Formula, Functional, Atomic volume [A^3/atom], experimental value
cubic perovskite lead(II) zirconate, r2SCAN+rVV10, 14.3, "PbZrO3 (Pbam): volume 14.27 Å³/atom (100 K, diffraction)"